1. GaAl5As6 (Pmm2), at 2 GPa: PBEsol+SOC computed smallest direct gap 1.171 eV
2. Al2Zr2TeSe (#99): revTPSS DOS near EF (about ±0.2 eV) 0.685 states/eV per atom
3. InGa5P2As4 (Pm), +1.2% biaxial strain in the (001) plane: HSE06 hybrid DFT largest P–ligand distance in the first coordination shell 2.549 Å, out-of-plane strain normal to (001) -0.539 %
4. HfZrTi2Ni4Si4 (#8): r2SCAN meta-GGA shortest Zr–neighbor distance in the first coordination shell 2.698 Å, largest Zr–ligand distance in the first coordination shell 3.390 Å
5. Ca4SbBr5 (#12), +3% uniaxial strain along [010]: PET-OMat-S (machine-learned potential) energy relative to the unstrained structure 3.564 meV per atom, longitudinal stress in uniaxial tension (+) or compression (−) 1.083 GPa
6. Sb2RuFeO6 (#123): DFT (PBEsol) DOS near EF (about ±0.2 eV) 0.505 states/eV per atom, spin polarisation of the electronic states near the Fermi level -34.97 %, max. atomic spin moment ms 3.311 μB
7. Au4B4TeSSe6 (#1): HSE06 hybrid DFT cell volume per atom 19.0 Å^3/atom
8. CrSiO3 (#51), spins up-up-down: rev-vdW-DF2 mean nearest-neighbour distance 1.712 Å
9. SrNb2O6 (P-31m), -2.4% biaxial strain in the (0001) plane: vdW-DF2 (remark: doubtful) hole eff. mass (directional harmonic avg.) 3.863 mₑ
10. CrBiS2 (C2/m): r2SCAN meta-GGA average Bi-site bond length (2 nearest neighbors) 2.806 Å
11. Ti6RhPd (Pm-3): MACE-MPA-0 (machine-learned potential) formation energy -0.39 eV atom⁻¹
12. cobalt germanide (CoGe2) (#136), +2% biaxial strain in the (001) plane: HSE06 hybrid DFT DOS near EF (about ±0.2 eV) 0.316 states/eV per atom, energy relative to the unstrained structure 7.391 meV per atom, ⟨σ∥⟩ (tension positive) 3.805 GPa
13. Zr2Mo3WO16 (P1), +1% biaxial strain in the (001) plane: DFT (PBEsol) electron band mass 1.84 mₑ
14. CuAu-type CuInSe2: r2SCAN meta-GGA unit-cell parameter a 4.123 Å, lattice parameter c 5.781 Å, density ρ 5.682 g/cm^3, mean nearest-neighbour distance 2.473 Å [measured: CuInSe2 (I-42d): density 5.75 g/cm³]
15. CsKGe2H6 (#6): HSE06 hybrid DFT formation energy -0.14 eV atom⁻¹
16. cubic CsPbCl3, -1% biaxial strain in the (001) plane: vdW-DF-C09 energy relative to the unstrained structure 1.642 meV per atom, ⟨σ∥⟩ (tension positive) -0.779 GPa
17. CaMg2As2O8 (#148): HSE06 hybrid DFT computed band gap 5.32 eV
18. CdMnS2 (Cm): vdW-DF-cx+U net spin moment 0.00 μ_B/atom
19. MgPd5Hg2 (I4/mmm): HSE06 hybrid DFT DOS near EF (about ±0.2 eV) 0.131 states/eV per atom
20. calcium yttrium titanium phosphide (CaY2TiP4) (#10): MACE-MPA-0 (machine-learned potential) cell volume per atom 21.1 Å^3/atom
21. Au, +0.75% biaxial strain in the (111) plane: MVS R(589 nm) 92.87 %, real part of the complex refractive index at 589 nm 0.211, extinction coefficient at 589 nm 3.225, real part of the complex refractive index at 193 nm 1.362, extinction coefficient at 193 nm 1.204 [measured: unstrained Au (Fm-3m): refractive index 0.18 (at 589 nm, 300 K)]
22. titanium tantalum vanadium germanide (Ti2TaVGe2) (#71): HSE06 hybrid DFT DOS near EF (about ±0.2 eV) 0.367 states/eV per atom
23. SnSSe (P63mc), +3% biaxial strain in the (0001) plane, other dimensions held: rev-vdW-DF2 lowest Γ-point phonon frequency excluding acoustic modes (imaginary reported as negative) 23.62 cm-1
24. intermetallic ZrSc2Pt3Zn3 (#38): r2SCAN meta-GGA cell volume per atom 17.3 Å^3/atom
25. KNa2Au3AsP (#8), R3m order: DFT (PBEsol) unit-cell parameter a 9.997 Å, b-axis lattice constant 5.768 Å, lattice parameter c 7.201 Å, density ρ 7.051 g/cm^3, mean nearest-neighbour distance 2.696 Å
26. C14H10Bi4 (P-1): rVV10 (remark: doubtful: the k-mesh, or the interpolation on it, may be too coarse) cell volume per atom 13.6 Å^3/atom
27. Cd2ZnS2Se (P3m1), at 4.5 GPa: HSE06@PBE computed band gap 1.67 eV
28. C16H6Cl2N4 (#14): DFT-LDA cell volume per atom 10.2 Å^3/atom [measured: volume 11.69 Å³/atom (296 K, diffraction)]
29. kesterite Cu2ZnSnSe4 (I-4): DFT (PBEsol) cell volume per atom 22.7 Å^3/atom [measured: Cu2ZnSnSe4 (I-42m): volume 22.93 Å³/atom (diffraction)]
30. MnB2GeO6 (#148), spins alternating (10-11) planes: HSE06 hybrid DFT computed band gap 5.14 eV
31. MgAlInSiO6 (#146): DFT (PBEsol) hole eff. mass (directional harmonic avg.) 2.014 mₑ
32. Hf2TaS2Se4 (#156): MS-PBEl DOS near EF (about ±0.2 eV) 0.293 states/eV per atom